First-principles data

## orthorhombic Ca$_{3}$Zn$_{4}$As$_{4}$ (#71)
DFT (PBE) results
remark: doubtful: it includes the strain energy of another functional's geometry
formation enthalpy: -0.59 eV per atom

## cubic Li$_{8}$S$_{3}$O (#221), (001) biaxial strain, ε = +2.25%
GW (G₀W₀@PBEsol) results
calculated direct gap E$_{g}$,dir: 4.597 eV

## orthorhombic Pb$_{2}$CoF$_{6}$ (#64)
PBE+U results
V/N: 16.4 Å³ per atom

## trigonal ordered Ga$_{0.625}$Al$_{0.375}$N (#156)
DFT (PBEsol) results
average electron effective mass: 0.22 m_0

## tetragonal Pd$_{3}$As (#82), (001) biaxial strain, ε = +1%
DFT (r2SCAN) results
near-Fermi-level density of states (DOS, window half-width ≈ 0.4 eV): 0.415 states/eV per atom
ΔE vs. the undeformed cell: 1.022 meV per atom
direction-averaged in-plane stress σ$_{ip}$ (positive for tension): 1.138 GPa

## Ag2S (Pn-3m)
PW91 results
calculated E$_{g}$: 1.53 eV
experiment: Ag2S (α, monoclinic): band gap = 1.0 eV (298 K, approximate)

## SnCuO2 (Cm)
rVV10 results
theoretical density: 5.771 g/cm3
average nearest-neighbor distance: 1.978 Å
cell parameter a: 6.038 Å
lattice parameter b: 4.219 Å
lattice constant c: 9.728 Å
angle β between the conventional lattice vectors a and c: 95.71 degrees

## orthorhombic MoSi$_{2}$C$_{3}$ (#44), ε = -2.25% along [100], all other strain components zero
MACE-MPA-0 (machine-learned potential) results
ΔE vs. the undeformed cell: 5.983 meV per atom
uniaxial tensile stress (negative in compression): -7.502 GPa

## ScSbSeTe2, sheet
DFT (PBEsol) results
formation enthalpy: -0.74 eV per atom

## ZnSiSb2 (I-42d)
revPBE+D3 results
remark: doubtful: it includes the strain energy of another functional's geometry
formation enthalpy: 0.09 eV per atom

## W3ReS5Se3 (P3m1)
PET-OMat-S (machine-learned potential) results
remark: doubtful: it includes the strain energy of another functional's geometry
formation enthalpy: -0.55 eV per atom

## Ba3In2O3S3 (Imm2)
PBE+D3 results
formation enthalpy: -1.90 eV per atom

## PdNi (R-3m)
WC results
net spin moment: 0.51 μB/atom

## rhombohedral GaInO$_{3}$ (#161)
DFT (PBE) results
calculated E$_{g}$: 1.76 eV
experiment: GaInO3 (β-Ga2O3 type, C2/m): band gap = 3.3 eV (approximate)

## monoclinic Ni$_{4}$Hg$_{3}$Sn$_{3}$ (#10)
DFT (PBE) results
shortest Ni–neighbor distance in the first coordination shell: 2.650 Å
longest Ni–neighbour distance in the first coordination sphere: 2.986 Å

## monoclinic ordered Ge$_{0.75}$Si$_{0.25}$O$_{2}$ (#5), uniaxial strain ε = +2% along [100]
HSE06@PBE results
calculated E$_{g}$: 5.47 eV

## hexagonal close-packed Al, (0001) biaxial strain, ε = -1%
DFT (r2SCAN) results
near-Fermi-level density of states (DOS, window half-width ≈ 0.2 eV): 0.383 states/eV per atom
average electron speed at the Fermi level: 15.19 10⁵ m/s

## trigonal GaTaCGe (#156), (0001) biaxial strain, ε = -2%
SevenNet-0 (machine-learned potential) results
remark: doubtful: it relaxed to a cell whose proportions differ from the given one's by over 8%
ΔE vs. the undeformed cell: 4.480 meV per atom
direction-averaged in-plane stress σ$_{ip}$ (positive for tension): -2.127 GPa

## Ga5PAs2Sb2 (R3m), at 3 GPa
DFT (PBE) results
V/N: 24.3 Å³ per atom

## Ru2PtNi (P3m1), -1.5% biaxial strain in the (0001) plane, other dimensions held
optB88-vdW results
average electron speed at the Fermi level: 3.185 10⁵ m/s
ΔE vs. the undeformed cell: 12.10 meV per atom
direction-averaged in-plane stress σ$_{ip}$ (positive for tension): -10.13 GPa

## La2CrO6 (I-42m), -1.5% biaxial strain in the (001) plane, other dimensions held
DFT (PBE) results
average nearest-neighbor distance: 1.987 Å
shortest La–neighbor distance in the first coordination shell: 2.410 Å
longest La–neighbour distance in the first coordination sphere: 2.433 Å

## hexagonal LaCoAs (#194)
DFT (PBE) results
V/N: 20.6 Å³ per atom

## orthorhombic W$_{3}$MoSe$_{6}$Te$_{2}$ (#25)
DFT (r2SCAN) results
remark: doubtful
directionally averaged hole effective mass (harmonic mean): 0.966 m_0

## PbSb2O6-type SrSb2O6 (P-31m), +1.5% biaxial strain in the (0001) plane
CHGNet 0.3.0 (machine-learned potential) results
V/N: 15.1 Å³ per atom
experiment: unstrained SrSb2O6 (P-31m): volume = 14.35 Å³/atom (294 K, diffraction)

## tetragonal NbSiC$_{2}$ (#115)
DFT-LDA results
formation enthalpy: 0.25 eV per atom

## orthorhombic Mg$_{2}$ScTaO$_{6}$ (#25)
DFT (PBE) results
lowest zone-center optical phonon frequency (negative if imaginary): -189.1 cm^-1
ε$_{∞}$ (isotropic average): 3.689
static refractive index n(0) averaged over directions: 1.921

## orthorhombic Mg$_{2}$ZnO$_{3}$ (#47)
MACE-MPA-0 (machine-learned potential) results
V/N: 9.8 Å³ per atom

## trigonal Cd$_{3}$S$_{2}$Se (#156)
DFT (PBE) results
G$_{Hill}$: 16.33 GPa
E$_{Hill}$: 44.23 GPa
elastic modulus C$_{11}$: 77.41 GPa
elastic modulus C$_{12}$: 39.25 GPa
elastic modulus C$_{13}$: 34.55 GPa

## orthorhombic IrPtGe$_{2}$ (#31), (001) biaxial strain, ε = +0.8%
PET-OMat-S (machine-learned potential) results
ΔE vs. the undeformed cell: 1.752 meV per atom
direction-averaged in-plane stress σ$_{ip}$ (positive for tension): 2.131 GPa

## NaH2P3O9 (P-1)
SevenNet-l3i5 (machine-learned potential) results
formation enthalpy: -1.86 eV per atom

## rhombohedral PtNi$_{4}$ (#166), (0001) biaxial strain, ε = +2%
DFT (PBE) results
cell parameter a: 2.666 Å
lattice constant c: 30.42 Å
theoretical density: 11.44 g/cm3
average nearest-neighbor distance: 2.505 Å
shortest Pt–neighbor distance in the first coordination shell: 2.659 Å
longest Pt–neighbour distance in the first coordination sphere: 2.666 Å

## orthorhombic ordered Ga$_{0.75}$Al$_{0.25}$P (#38), 6 GPa
DFT-LDA results
V/N: 19.0 Å³ per atom